Simulation summary

Experiment gives Hg3Te2I2 (C2/c) a volume of 34.77 Å³/atom (diffraction). Hg3Te2I2 (space group C2) was studied in r2SCAN, where its average volume per atom equals 37.6 Å³ per atom.